First-principles data

vdW-DF2 run on Ti2GeO6 in C2 finished: formation energy per atom = -2.71 eV per atom
DFT-PBE run on monoclinic Al5 As2 In3 P2 Sb4 in Cm finished: formation energy per atom = -0.25 eV per atom
DFT-PBEsol run on wurtzite AlSb, input structure: wurtzite (B4) finished: formation energy per atom = -0.11 eV per atom [experimental value: AlSb (F-43m): formation enthalpy -50.2 kJ/mol]
DFT-PBEsol run on trigonal Cd1 O2 Zn1 in P3m1 finished: formation energy per atom = -1.21 eV per atom
DFT-PBEsol run on monoclinic Hf1 N2 Ti1 in C2 finished: formation energy per atom = -1.87 eV per atom
DFT-PBE run on w-BN finished: formation energy per atom = -1.44 eV per atom [experimental value: formation enthalpy -263.2 kJ/mol (powder, 298.15 K, fluorine bomb calorimetry)]
MACE-MPA-0 (machine-learned potential) run on L12 AuAg3 in Pm-3m finished: formation energy per atom = -0.04 eV per atom
DFT (LDA) run on Sc2TaNbO8 in P2 finished: formation energy per atom = -3.69 eV per atom
SevenNet-l3i5 (machine-learned potential) run on monoclinic S7 Se1 Sn2 W2 in Pm (remark: doubtful: it includes the strain energy of another functional's geometry) finished: formation energy per atom = -0.25 eV per atom
PBE+D3(BJ) run on tetragonal Bi1 In2 Sb1 in P4mm finished: formation energy per atom = 0.00 eV per atom
DFT-PBE run on trigonal H1 P1 Pb2 in P3m1 finished: formation energy per atom = 0.24 eV per atom
vdW-DF-cx run on tetragonal Hg1 S2 Sn1 in P4mm finished: formation energy per atom = -0.27 eV per atom
DFT (LDA) run on orthorhombic O8 Si1 Sn2 Ti1 in Cmm2 (remark: doubtful: it includes the strain energy of another functional's geometry) finished: formation energy per atom = -2.56 eV per atom
DFT-PBE run on CrB-type CaSi (remark: doubtful: it includes the strain energy of another functional's geometry) finished: formation energy per atom = -0.54 eV per atom [experimental value: formation enthalpy -99.21 kJ/mol (powder, 298 K, Knudsen effusion mass spectrometry and microbalance)]
DFT-PBEsol run on tetragonal Ba2 Ce1 O6 Ti1 in P4/mmm finished: formation energy per atom = -3.17 eV per atom
rVV10 run on hexagonal Mo1 Sn1 Te4 in P-6m2 finished: formation energy per atom = -0.02 eV per atom